Computed values

PET-OMat-S (machine-learned potential) gives Nb2RuPt (P4/mmm, No. 123) a volume of 16.3 Å³/atom.
DFT (PBEsol) gives a sheet of α-PbO (P4/nmm) (5 layers) an electron affinity of 2.67 eV.
DFT-LDA predicts that Cd substituting for Ti in α-TiCl3 (R-3) (25% Cd) (remark: doubtful) has a density of states within about 0.4 eV of the Fermi level of 0.528 states/eV per atom and a spin polarisation near the Fermi level of 69.75 %.
PBE+D3(BJ) predicts that tantalum ditelluride (P63mc, No. 186) has a formation energy of -0.32 eV/atom.
HSE06 hybrid DFT predicts that a neutral Ti monovacancy (V_Ti) (site 1 of 2) in Ti2Si3C5 (R3m, No. 160) (supercell size: 40 atoms) has a theoretical widest gap near the Fermi level of 0.505 eV and a theoretical gap between filled and empty levels of 0.505 eV.
r2SCAN meta-GGA predicts that ordered BiOI0.75Br0.25 (Pm, No. 6) has a mean electron effective mass of 0.71 m_e.
SevenNet-0 (machine-learned potential) predicts that Ca2Ir3O8 (R-3m, No. 166) has a bulk modulus of 102 GPa.
DFT (PBE) gives ordered Zn0.5Hg0.5S0.5Se0.5 (11-20) (P3m1, No. 156) (t_film = 6.2 Å) an electron affinity of 4.27 eV.
DFT (PBE) predicts that a neutral Au vacancy in L12 Pd3Au (Pm-3m) (32-atom cell) (remark: doubtful) has a density of states within about 0.4 eV of the Fermi level of 1.218 states/eV per atom.
DFT (PBEsol) gives InGaAlAs3 (Imm2, No. 44) a bulk modulus of 66 GPa.
SevenNet-l3i5 (machine-learned potential) gives ordered Hf0.5Ti0.5O2 (C2/m, No. 12) a volume of 13.5 Å³/atom.
DFT (PBEsol) gives the (110) surface of ScTaGe4 (F222) (4.4 Å film) a work function of 3.95 eV.
DFT-LDA gives a free-standing 2D crystal of MoReS4 (Pm, No. 6) (thickness 1 layer) a theoretical band gap of 0.00 eV.
r2SCAN meta-GGA predicts that a substitutional In dopant (In_Al) in hcp aluminum (P63/mmc, No. 194) (2.08% In-doped) (remark: doubtful) has a density of states within about 0.4 eV of the Fermi level of 0.345 states/eV per atom.
DFT (PBEsol) predicts that K2NiF4-type Ba2ZrO4 (001) (t_film = 20.2 Å) has an ionization energy of 3.87 eV.
r²SCAN+D3(BJ) predicts that β-gallium oxide (001) (C2/m, No. 12) (t_film = 5.6 Å) (remark: doubtful: it includes the strain energy of another functional's geometry) has a surface energy of 1.12 J/m2.
PBE+D3(BJ) predicts that Ge substituting for In (next to 1 In and 3 Te) in In3GaTeSe3 (P3m1) (1 in 12) (remark: doubtful: the moment doesn't fit the electron count, so bands are partly filled on this k-mesh) has a net spin moment of the cell of 0.556 μB and a largest spin moment on one atom of 0.068 μB.
DFT (PBE) predicts that fluorite-type PtAl2 (Fm-3m) has a lattice constant a of 5.945 Å, a density of 7.874 g/cm³, a mean distance to the nearest neighbour of 2.574 Å and a shortest distance between two atoms of 2.574 Å. When it is measured, a = 5.92 Å (cF12) and the density is 7.963 g/cm³ (X-ray).
LAK predicts that a free-standing 2D crystal of BiSbSeTe2 (R3m, No. 160) (2 monolayers) (remark: doubtful) has an electron affinity of 4.10 eV.
DFT (PBEsol) gives Ga5AlN6 (10-10) (P31m, No. 157) (t_film = 9.5 Å) an ionization energy of 5.98 eV.
GLLB-SC predicts that a sheet of alpha-MoO3 (Pnma) (1 layer) has a theoretical smallest direct gap of 4.044 eV. Experimentally, MoO3 (orthorhombic alpha-MoO3, Pnma) has a smallest direct gap of 3.2 eV (nanostructure, diffuse reflectance spectroscopy).
DFT (PBEsol) predicts that Fe6Sn3Si2Ge (P-6m2, No. 187) has a volume of 15.0 Å³/atom.
DFT (PBEsol) predicts that the (11-20) surface of InAlCTe (R3m) (7.7 Å film) has an ionization energy of 4.92 eV.
DFT-LDA gives a neutral Ni vacancy in CoNiSi4 (R-3m) (24-atom cell) a density of states within about 0.4 eV of the Fermi level of 0.253 states/eV per atom.
DFT (PBE) gives VS2O8 (R3, No. 146) a theoretical widest gap near the Fermi level of 1.179 eV and a theoretical gap between filled and empty levels of 0.000 eV.
DFT (PBE) gives the (11-20) surface of In3PSb2 (P3m1) (4.5 Å film) a theoretical smallest direct gap of 1.507 eV.
r2SCAN meta-GGA predicts that Zn3Al2S6 (R3, No. 146) has a theoretical widest gap near the Fermi level of 3.191 eV and a theoretical gap between filled and empty levels of 3.191 eV.
r2SCAN meta-GGA predicts that NaAgSc2Te4 (P4/mmm, No. 123) has a lattice constant a of 6.001 Å and a lattice constant c of 5.917 Å.
DFT (PBE) predicts that rock-salt germanium telluride (remark: doubtful: it includes the strain energy of another functional's geometry) has a formation energy of -0.04 eV/atom. Experiment gives GeTe (R3m) a formation enthalpy of -32.64 kJ/mol (298 K).
DFT (PBEsol) predicts that ZrTaIr2Si2 (Pmn21, No. 31) has a lattice constant a of 3.854 Å, a lattice constant b of 6.439 Å, a lattice constant c of 7.324 Å, a density of 13.02 g/cm³, a mean distance to the nearest neighbour of 2.512 Å and a shortest distance between two atoms of 2.402 Å.
WC gives KCuMnS2 (I-4m2, No. 119) a largest spin moment on one atom of 4.267 μB.
DFT (PBE) gives a film with its surfaces parallel to the (010) planes of ordered W0.5Mo0.5Si2 (~8 Å thick ({001} of the parent tetragonal lattice), outermost Si replaced by As) a mean distance to the nearest neighbour of 2.639 Å, a height between the outermost atoms of 6.846 Å and a distance from a replaced site to the nearest atom of the rest of the film of 2.717 Å.